r2SCAN run on Ba2ScHO3 (I4mm) finished: average volume per atom = 16.7 Å3/atom
LDA run on Rh6USi4 (P-6m2) finished: TDDFT absorption depth at 30.4 nm = 15.0 nm, TDDFT absorption depth at 58.4 nm = 7.3 nm, R(30.4 nm) from TDDFT = 1.47 %, R(58.4 nm) from TDDFT = 17.9 %
HSE06 run on ScCa2NaO4 (Cm) finished: calculated Eg^dir = 5.42 eV
HISS run on orthorhombic InS (Pnnm) finished: calculated HISS band gap = 2.15 eV, calculated difference between the lowest direct and fundamental band gaps (E_dir − Eg) in HISS = 0.64 eV; vs lab value: band gap = 2.07 eV (β, orthorhombic, indirect)
r2SCAN run on TaNd3O7 (Cmcm) finished: average volume per atom = 14.4 Å3/atom; vs lab value: TaNd3O7 (C2221): volume = 14.38 Å³/atom (298 K, diffraction)
r2SCAN, from the Fermi surface run on Al2CoHf6 (P-62m) finished: average plasma frequency = 3.60 eV
r2SCAN run on NaSmC2O6 (R-3) finished: average volume per atom = 12.4 Å3/atom
r2SCAN+rVV10 run on LaCl (P6_3/mmc), wavelength: 633, thickness: 10 finished: plasma energy (minimum over polarisation directions) = 0.87 eV, ratio of the two largest principal plasma energies (smaller/larger) = 1, reflectivity at 633 nm = 67 %, Q_LSP (−ε′/ε″) at 633 nm = 1.23, CIELAB lightness = 79, colour coordinate a* = 6